DFT results

Within DFT (PBE), tetragonal KMnP (P4/nmm, tetragonal) (ε_biax = +1.5% in the (001) plane) (remark: not the ground state) is found to have a length of lattice vector a of 3.851 Å, a c-axis lattice parameter of 10.57 Å, a density of 2.649 g/cc, a mean NN distance of 2.626 Å, a distance from manganese to the closest atom in its first coordination shell of 2.286 Å and a maximum first-shell Mn–neighbour separation r_max of 2.286 Å. Experimentally, unstrained KMnP (P4/nmm) has a = 4.235 Å (powder, 12 K, neutron diffraction).

tetragonal TiGaAl (I4₁md, tetragonal) was studied in DFT (PBEsol), where its length of lattice vector a equals 3.897 Å, its c-axis lattice parameter equals 24.12 Å, its density equals 5.244 g/cc, its mean NN distance equals 2.674 Å, its distance from titanium to the closest atom in its first coordination shell equals 2.675 Å and its maximum first-shell Ti–neighbour separation r_max equals 3.020 Å.

trigonal bismuth triiodide (BiI₃) (P3̄, trigonal) (ε_biax = +2.4% in the (0001) plane) was studied in PBE+D3(BJ), where its length of lattice vector a equals 7.689 Å, its c-axis lattice parameter equals 22.04 Å, its density equals 5.206 g/cc, its mean NN distance equals 3.098 Å, its distance from bismuth to the closest atom in its first coordination shell equals 3.097 Å and its maximum first-shell Bi–neighbour separation r_max equals 3.113 Å. When unstrained BiI3 (P-3) is measured, a = 7.498, c = 20.676 Å (diffraction). When unstrained BiI3 (hexagonal layered, R-3) is measured, the density is 5.8 g/cm³.

monoclinic TaNbO₅ (P2₁/m, monoclinic) was studied in DFT (PBEsol), where its length of lattice vector a equals 3.900 Å, its b-axis lattice constant equals 3.832 Å, its c-axis lattice parameter equals 12.96 Å, its density equals 6.069 g/cc, its mean NN distance equals 1.888 Å and its lattice parameter β (conventional cell) equals 90.11 deg.

orthorhombic AlB₂N₃ (Amm2, orthorhombic) (under 1 GPa pressure) was studied in PBE+D3(BJ), where its length of lattice vector a equals 6.501 Å, its b-axis lattice constant equals 2.694 Å, its c-axis lattice parameter equals 14.43 Å, its density equals 2.382 g/cc, its mean NN distance equals 1.544 Å and its distance from nitrogen to the closest atom in its first coordination shell equals 1.359 Å.

Within PBE+U, SrCr3Mn4O12 (Im-3) is found to have a length of lattice vector a of 7.532 Å.

Within r2SCAN meta-GGA, orthorhombic ordered Ge₀.₆₂₅Si₀.₃₇₅ (Pmm2, orthorhombic) (uniaxial [100] strain of -1.5%) is found to have a length of lattice vector a of 3.885 Å, a b-axis lattice constant of 7.894 Å, a c-axis lattice parameter of 5.594 Å, a density of 4.330 g/cc, a mean NN distance of 2.397 Å and a distance from germanium to the closest atom in its first coordination shell of 2.391 Å.

rhombohedral Cs₂MnI₆O₁₈ (R3̄, rhombohedral) was studied in PBE+U, where its length of lattice vector a equals 11.85 Å and its c-axis lattice parameter equals 11.91 Å.

monoclinic Ni₂CuAl₃ (Pm, monoclinic) was studied in DFT (PBEsol), where its length of lattice vector a equals 4.414 Å, its b-axis lattice constant equals 2.788 Å, its c-axis lattice parameter equals 6.152 Å, its density equals 5.749 g/cc, its mean NN distance equals 2.453 Å and its lattice parameter β (conventional cell) equals 92.51 deg.

Within DFT (PBE), beta-silicon nitride (ε_biax = +1.5% in the (0001) plane) is found to have a length of lattice vector a of 7.778 Å, a c-axis lattice parameter of 2.910 Å, a density of 3.056 g/cc, a mean NN distance of 1.757 Å, a distance from silicon to the closest atom in its first coordination shell of 1.755 Å and a maximum first-shell Si–neighbour separation r_max of 1.767 Å. In the lab, unstrained Si3N4 (β (hP14), P63/m) shows a = 7.608, c = 2.911 Å. In the lab, unstrained Si3N4 (β, P63/m) shows a density of 3.1 g/cm³ (ceramic, hot-pressed).

monoclinic TaMoN₂ (C2/m, monoclinic) (uniaxial [010] strain of -1.6%) was studied in DFT (PBE), where its length of lattice vector a equals 12.63 Å, its b-axis lattice constant equals 2.863 Å, its c-axis lattice parameter equals 7.684 Å, its density equals 12.12 g/cc, its mean NN distance equals 2.190 Å and its distance from tantalum to the closest atom in its first coordination shell equals 2.180 Å.

tetragonal ordered Sn₀.₅Ge₀.₂₅Si₀.₂₅O₂ (I4̄, tetragonal) was studied in DFT (PBE), where its length of lattice vector a equals 4.791 Å, its c-axis lattice parameter equals 10.95 Å, its density equals 6.159 g/cc and its mean NN distance equals 1.798 Å.